Simulation summary

According to rVV10, Cd4S2TeSe (P4mm) (remark: doubtful: the result may have an error that comes from the set-up or the analysis) has a mean distance from the Cd site to its first shell of neighbours of 2.806 Å.
In experiments on unstrained ZrN (Fm-3m), the volume is 11.99 Å³/atom (diffraction). At the GGA-PBE level, hexagonal zirconium nitride (ZrN) (P63/mmc) (-2% strain applied along the [1-100] axis) shows a volume of 12 Å³ per atom.
At the GGA-PBE level, hexagonal CaMnN2 (P63/mmc) (opposite spins on successive (0001) layers) shows a largest spin moment on one atom of 2.842 μB and an energy relative to the ferromagnetic start of -11.19 meV per Mn atom.
At the GGA-PBEsol level, AgCu2Sn (Amm2) (+2% biaxial strain in the (100) plane) shows a volume of 16 Å³ per atom.